| Compound | Space group | Case | Method | ΔH_f [eV/atom] | experiment |
|---|---|---|---|---|---|
| Zn₃ZrO₅ | P6₃/mmc, hexagonal | - | r2SCAN | -2.20 | - |
| In₂GeSe₂ | Pnma, orthorhombic | - | r2SCAN+rVV10 | -0.48 | - |
| RhTaMoO7 | P21/c | - | r2SCAN+rVV10 | -2.12 | - |
| W5Ge4 | P21/m | no spin | r2SCAN | 0.11 | - |
| ZnTe | P42/mnm | - | r2SCAN+rVV10 | -0.47 | ZnTe (zincblende (B3), F-43m): formation enthalpy -120 kJ/mol (298 K) |
| Ag2ZnSb | P-3m1 | - | r2SCAN+rVV10 | 0.07 | - |
| ZnMn₂SiS₅ | P2₁/c, monoclinic | - | r2SCAN+rVV10 | -0.90 | - |
| lithium nickel dioxide | C2/m, monoclinic | - | r2SCAN+U | -1.50 | LiNiO2 (R-3m): formation enthalpy -1.537 eV/atom (powder, 298 K, high-temperature oxide melt drop solution calorimetry) |
| AgNiFeSnO5 | Pca21 | - | r2SCAN+U | -1.42 | - |
| BaMgSb₂ | P-6m2, hexagonal | - | r2SCAN+rVV10 | -0.71 | - |
| zircon-type yttrium chromate(V) | - | - | r2SCAN | -2.83 | - |
| Pr₂Cd₃Sb₄ | P-3m1, trigonal | - | r2SCAN+rVV10 | -0.64 | - |
| Nb₂SeO₆ | Cmm2, orthorhombic | - | r2SCAN+rVV10 | -2.28 | - |
| Cu₄ZrO₄ | P2₁/c, monoclinic | - | r2SCAN | -1.53 | - |
| Ba₂O(O₂) | C2/m, monoclinic | - | r2SCAN | -2.35 | - |
| Ca₂MgO₃ | Cmc2₁, orthorhombic | - | r2SCAN | -3.08 | - |
| Sr₂CaH₆ | Pnma, orthorhombic | - | r2SCAN | -0.66 | - |
| CuHfVO₅ | P2₁/c, monoclinic | - | r2SCAN | -2.55 | - |
| MnNiSi₂ | P2₁, monoclinic | - | r2SCAN | -0.39 | - |
| Ga₃ZrO₆ | R-3m, rhombohedral | - | r2SCAN | -2.26 | - |
| Au₄O₅Te | I-4m2, tetragonal | - | r2SCAN | -0.28 | - |
| Cs3Mn2Se4 | C2/c | - | r2SCAN | -1.19 | - |
| SrLa₂MnO₆ | P2₁/c, monoclinic | - | r2SCAN+U | -3.12 | - |
| YTaF₈ | I2₁2₁2₁, orthorhombic | - | r2SCAN+rVV10 | -3.89 | - |